Computed values

Task: estimate the DFT (PBEsol) result for V5CN4 (R-3m) (-2% biaxial strain in the (11-20) plane).
Answer: electronic DOS in a window of about ±0.2 eV centered on the Fermi energy 0.692 states/eV per atom, elastic strain energy 14.04 meV per atom and mean biaxial stress (tension positive) -13.17 GPa

Task: estimate the HSE06@PBE result for GeSi2O6 (C222) (-1% biaxial strain in the (100) plane).
Answer: theoretical minimum direct band gap 6.485 eV

Task: estimate the MACE-MPA-0 (machine-learned potential) result for NaInO (P4/mmm).
Answer: polycrystalline shear modulus in the Voigt-Reuss-Hill approximation 37.92 GPa, VRH Young's modulus 94.34 GPa, highest Gamma-point phonon wavenumber of the calculated cell 376.0 cm^-1, Poisson's ratio (Voigt–Reuss–Hill average) 0.244, v_L (polycrystal) 4.692 km s⁻¹ and transverse elastic wave velocity in the polycrystal 2.730 km s⁻¹

Task: estimate the PW91 result for caesium hexafluoronickelate(IV) (Fm-3m).
Answer: theoretical minimum direct band gap 1.664 eV

Q: What does mBJ give for HAlO2 (Cmc21) (+1.6% biaxial strain in the (010) plane) (remark: doubtful)?
A: The directional harmonic mean hole mass ⟨1/m_h*⟩⁻¹ is 1.429 mₑ.

Task: estimate the DFT (PBEsol) result for Ni₂Co₅Fe₇ (P2/m) ((001)-plane biaxial strain: +1%).
Answer: distance from Co to its farthest first-shell neighbor 2.893 Å and strain along the (001) plane normal -1.125 %

In experiments on unstrained TiO2 (anatase, I41/amd), the band gap is 3.18 eV.
Q: What does DFT (PBEsol) give for anatase titania (I4₁/amd) (-1.2% uniaxial strain parallel to [001])?
A: The theoretical bandgap energy is 2.0 eV.

Experiment gives unstrained ZrC (rock salt, Fm-3m) a bulk modulus of 223 GPa (single crystal, from measured single-crystal elastic constants).
Q: What does PET-OMat-S (machine-learned potential) give for zirconium monocarbide (Fm-3m) (lattice fixed to that of NbC)?
A: The B_0 is 367 GPa.

Task: estimate the r2SCAN meta-GGA result for NbV₂C₂Sn (Imm2) (under an applied pressure of 3 GPa).
Answer: electronic DOS in a window of about ±0.2 eV centered on the Fermi energy 0.594 states/eV per atom

Q: What does PET-MAD-S 1.6 (machine-learned potential) give for wurtzite Si₀.₅Ge₀.₅ (uniaxially strained by +2% along [1-100], zero transverse strain)?
A: The frequency of the lowest Γ-point optical mode (negative values denote imaginary frequencies) is 81.61 cm^-1.

Task: estimate the DFT (PBEsol) result for PtHfSi (F-43m).
Answer: directional harmonic mean hole mass ⟨1/m_h*⟩⁻¹ 0.423 mₑ

Task: estimate the DFT-LDA result for AlCuCo (F-43m).
Answer: net spin moment 0.0 μ_B/atom

Task: estimate the DFT (PBE) result for CsPt2Se3 (R-3m) (+1% biaxial strain in the (0001) plane).
Answer: average volume per atom 30 Å³ per atom

Q: What does MACE-MPA-0 (machine-learned potential) give for ordered Si₀.₅Ge₂.₅N₄ (Pm)?
A: The formation enthalpy is -0.3 eV atom⁻¹.

Q: What does rev-vdW-DF2 give for AlBP2 (Pmma)?
A: The average volume per atom is 19 Å³ per atom.

As measured, unstrained C (Fd-3m) has a volume of 5.67 Å³/atom (303 K, diffraction).
Q: What does GFN1-xTB (tight binding) give for carbon (R-3m) ((0001)-plane biaxial strain: -3%)?
A: The average volume per atom is 8 Å³ per atom.

Q: What does WC give for Al₄CuIrRu₂ (Pmmm) ((100)-plane biaxial strain: +2.25%)?
A: The electronic DOS in a window of about ±0.2 eV centered on the Fermi energy is 0.279 states/eV per atom.

Q: What does PET-OMat-S (machine-learned potential) give for In₃Sc₂YN₆ (C2)?
A: The frequency of the lowest Γ-point optical mode (negative values denote imaginary frequencies) is 112.7 cm^-1.

Q: What does DFT (PBEsol) give for a sheet of AlBAs2?
A: The mean 2D Young's modulus is 72.61 N/m.

Task: estimate the r2SCAN meta-GGA result for TaHfN (P4/nmm).
Answer: density 14.32 g/cm³, average nearest-neighbor distance 2.195 Å, lattice constant a 3.112 Å, lattice parameter c 8.942 Å and d_avg (Hf site to first-shell neighbours) 2.201 Å

Q: What does DFT (PBE) give for ordered CuIn₀.₅Ga₀.₅O₂ (P-3m1) (remark: doubtful)?
A: The directional harmonic mean hole mass ⟨1/m_h*⟩⁻¹ is 3.140 mₑ.

Task: estimate the DFT-LDA result for ordered Zr₀.₅Ti₀.₅Si₂ (Amm2) ((100)-plane biaxial strain: -2.4%).
Answer: lattice constant a 3.641 Å, b 3.486 Å, lattice parameter c 13.62 Å, density 4.831 g/cm³, average nearest-neighbor distance 2.504 Å and shortest Si–neighbor distance in the first coordination shell 2.392 Å

As measured, unstrained Si3N4 (c (cubic), Fd-3m) has a band gap of 4.8 eV.
Task: estimate the HSE06@PBE result for willemite-II trisilicon tetranitride (I-43d) (+3% uniaxial strain parallel to [001]).
Answer: theoretical bandgap energy 5.4 eV

Q: What does optB88-vdW give for Ti₂PbBaO₆ (I4mm) ((001)-plane biaxial strain: +0.8%)?
A: The theoretical bandgap energy is 1.9 eV.

Measurements on AlN (P63mc) find a shear modulus of 137 GPa (ceramic, 298 K, hot-pressed) and a Young's modulus of 300 GPa (ceramic, 95% purity, zero open porosity).
Task: estimate the DFT (PBE) result for AlN (Fm-3m).
Answer: polycrystalline shear modulus in the Voigt-Reuss-Hill approximation 220.3 GPa, VRH Young's modulus 509.5 GPa, C11 419.3 GPa, C12 160.9 GPa and C44 315.0 GPa

Q: What does DFT (PBE) give for NiPtRu₂ (P4mm) ((001)-plane biaxial strain: +1.2%)?
A: The lattice constant a is 2.729 Å, the lattice parameter c is 7.368 Å, the density is 13.80 g/cm³, the average nearest-neighbor distance is 2.628 Å, the shortest Ni–neighbor distance in the first coordination shell is 2.616 Å and the distance from Ni to its farthest first-shell neighbor is 2.729 Å.

Q: What does LAK give for YSc2InN4 (P2/m)?
A: The theoretical bandgap energy is 1.4 eV.

Q: What does HSE06@PBE give for ordered Hf₀.₇₅Zr₀.₂₅Se₂ (Amm2)?
A: The theoretical minimum direct band gap is 1.084 eV.

Q: What does bond-order (force field) give for Zn₂CdTe₃ (P3m1) (+2% uniaxial strain parallel to [1-100])?
A: The elastic strain energy is 1.572 meV per atom and the uniaxial stress σ (positive in tension) is 0.671 GPa.

Task: estimate the PBE+D3(BJ) result for ordered InTe₀.₂₅Se₀.₂₅S₀.₅ (R3m).
Answer: theoretical minimum direct band gap 0.230 eV

Task: estimate the RPBE result for SnAgNa (P6₃/mmc) (lattice fixed to that of NaCuSn).
Answer: electronic DOS in a window of about ±0.2 eV centered on the Fermi energy 0.354 states/eV per atom

Q: What does DFT (PBE) give for Hg₉Co₂K (P6/mmm) (remark: without LO-TO splitting)?
A: The highest Γ-point phonon frequency is 192 cm^-1.